How well do first-principles methods describe C8H6N4OS (P-1)?

Volume
- calculated, r2SCAN+rVV10: 10.55 Å³/atom
- lab: 11.24 Å³/atom (293 K, diffraction)